Computed values

## Ba3TlH (#221)
r2SCAN results
atomic volume: 35 Å^3/atom

## NaAu2Al (#194)
r²SCAN+rVV10 results
E_f: -0.3 eV per atom

## Pd2SnTe3Se3 (#146)
r²SCAN+rVV10, from the optical spectrum results
Drude plasma frequency: 2.76 eV

## K6HgTeSe3 (#186)
r²SCAN+rVV10 results
net magnetic moment μ: 0.0 μB per atom

## Ca3In2N4 (#15)
G0W0 with spin-orbit coupling results
calculated VBM–CBM gap: 2.0 eV

## tetradymite-type Sb2Te2Se (#166)
rev-vdW-DF2 results
atomic volume: 31 Å^3/atom
measured: volume = 30.32 Å³/atom (302 K, diffraction)

## Heusler LuNi2Sn (Fm-3m)
r2SCAN results
phonon-limited resistivity at 300 K along the most conductive direction (r2SCAN): 46.18 micro-ohm cm

## LiBeF3 (#114)
r²SCAN, of the electrons alone, at long wavelengths results
Δn: 0.015
index of refraction (n): 1.265
measured: LiBeF3 (phase not stated): refractive index = 1.35

## KCrSnS4 (Pm)
r²SCAN+rVV10 results
E_f: -1.0 eV per atom

## BaMg3Rh2 (P4/nmm)
r2SCAN results
crystallographic density Dx: 4.46 g cm⁻³
energy above the lowest-energy combination of other phases: 70 meV per atom
cohesive energy per atom: 3.33 eV per atom
DOS at EF: 0.57 per eV per atom

## HfBe2Ge2 (#164)
r2SCAN results
calculated VBM–CBM gap: 0.0 eV

## H2O2 (#92)
a symmetry test for polarity (on r²SCAN+D4's structure) results
theoretical polarization switching field: 0.0 MV/cm